When Hf9Co11 (space group I4/m) is calculated with MACE-MPA-0 (machine-learned potential), the lowest optical phonon frequency at Γ (imaginary shown as negative) is -42.44 cm^-1. We ran WC on CuInTlCl₂Br₂ (space group Cmcm) and found that its atomic volume is 25.6 Å³ per atom. When Co2IrMoO8 (space group C2/m) is calculated with PBE+U, the largest local spin magnetic moment μ_spin is 2.750 μB. When TiSnTaS6 (space group P3m1) is calculated with r2SCAN+D3(BJ), the density is 4.864 g cm⁻³, the mean nearest-neighbour (NN) spacing is 2.481 angstrom, the a-axis length is 3.481 angstrom, the unit-cell edge length c is 17.56 angstrom and the avg. NN distance at the S site (3 neighbors) is 2.482 angstrom. We ran HSE12 on AlNi₇ (space group I4/mmm) (remark: doubtful: the cell isn't fully relaxed) and found that its atomic volume is 11.1 Å³ per atom. When Pt₄NbSe₈Te₂ (space group P3m1) (under 1 GPa) is calculated with r2SCAN+D3(BJ), the volumetric change is -3.000 %. When AlIn₅P₄As₂ (space group P3m1) is calculated with r²SCAN, the calculated bandgap energy is 0.75 eV. We ran PBEsol on ScKS₂ (space group P6₃/mmc) and found that its formation enthalpy is -1.80 eV per atom. When HgCdBe₆Te₈ (space group F4̄3m) is calculated with PBEsol, the formation enthalpy is -0.27 eV per atom. We ran PBEsol on Na₃SbTe₄ (space group Cmmm) and found that its formation enthalpy is -0.46 eV per atom. We ran DD-r2SCANH on KRbC₂O₂ (space group Cmcm) (uniaxial [010] strain of +3%, laterally clamped) and found that its calculated direct band gap is 5.083 eV. When ordered Hf₀.₅Zr₀.₅Fe₂ (space group F4̄3m) (+2% uniaxial strain parallel to [001]) is calculated with r2SCAN+rVV10, the atomic volume is 14.7 Å³ per atom. When In₂BaO₄ (space group P2₁/m) (+0.8% isotropic strain within the (100) plane) is calculated with r²SCAN, the calculated direct band gap is 2.796 eV. Experimentally, unstrained In2BaO4 (monoclinic, P21/c) has a band gap of 2.8 eV (powder, diffuse reflectance). We ran rVV10 on Fe₂CrCSn (space group P4/mmm) (-2% isotropic strain within the (001) plane) and found that its net spin moment is 0.60 Bohr magnetons per atom. When Ag2As2SeS5 (space group Cm) (at 3 GPa) is calculated with r²SCAN, the atomic volume is 21.2 Å³ per atom. When FeCaSrGeO₆ (space group F4̄3m) (using the SrCaFeSnO₆ cell parameters) is calculated with BEEF-vdW, the reflectance (589 nm) is 32.53 %, the index of refraction at 589 nm is 1.431, the k at 589 nm is 1.604, the index of refraction at 193 nm is 2.031 and the k at 193 nm is 0.800. When Al₆PSb₅ (space group Pmmm) is calculated with WC, the density of states within about 0.4 eV of the Fermi energy is 0.475 states/eV per atom. We ran PBEsol on Ba2MnTeO6 (space group P4/mmm) (remark: without LO-TO splitting) and found that its top zone-centre optical mode is 443 cm^-1. We ran HSE06 on BiScIn (space group P4/nmm) (using the MgScBi cell parameters) and found that its calculated bandgap energy is 0.00 eV. When ordered Fe₃Al₀.₇₅Ga₀.₂₅ (space group Imm2) (FM) is calculated with PBEsol, the formation enthalpy is -0.16 eV per atom. When A15 IrNb₃ is calculated with PBEsol+DMFT, the calculated bandgap energy is 0.00 eV. Experimentally, it has a band gap of 0 eV (a metal, no gap). We ran DD-RSH-CAM on GaSeS (space group P1̄) and found that its calculated direct band gap is 2.064 eV. When Pd₃Ru (space group Pm3̄m) is calculated with LAK, the formation enthalpy is 0.25 eV per atom. We ran PBEsol on NbW2Ge2Si4 (space group Fmm2) (-0.75% uniaxial strain along [010]) and found that its density of states within about 0.2 eV of the Fermi energy is 0.284 states/eV per atom, its E_strain is 1.063 meV/atom and its longitudinal stress in uniaxial tension (+) or compression (−) is -3.277 GPa. When Cu₃Pt₂Co (space group Pmmm) is calculated with r²SCAN, the lowest optical phonon frequency at Γ (imaginary shown as negative) is 58.09 cm^-1. We ran PBEsol+DMFT on MnWCaP₂ (space group I4̄m2) and found that its largest screened d-shell local moment in the paramagnetic phase is 2.213 μB and its max. instantaneous d moment is 2.704 μB. We ran HSE06+D3 on thiourea (CH4N2S) (space group Pnma) (+1.2% uniaxial strain along [001]) and found that its calculated bandgap energy is 4.62 eV. When HfMnCoRh (space group F-43m) (+1% uniaxial strain along [001]) is calculated with AM05, the density of states within about 0.2 eV of the Fermi energy is 0.530 states/eV per atom, the average Fermi velocity is 3.119 10⁵ m/s, the degree of spin polarisation around EF is 9.51 % and the largest local spin magnetic moment μ_spin is 3.678 μB. When CoMnV₆ (space group Amm2) is calculated with HISS (remark: doubtful: it includes the strain energy of another functional's geometry), the energy difference ΔE with respect to the P4/mmm ordered configuration is 2.924 meV/atom. We ran r²SCAN on ε-titanium monoxide and found that its formation enthalpy is -2.83 eV per atom. In experiments on TiO (phase not stated), the formation enthalpy is -519.7 kJ/mol (298 K). When Ga₂In₂N₃As (space group P3m1) (+1.6% uniaxial strain parallel to [0001]) is calculated with PET-OMAD-S (machine-learned potential), the atomic volume is 16.1 Å³ per atom. When La4Y3AlO12 (space group P-1) is calculated with HSEsol, the calculated direct band gap is 5.939 eV.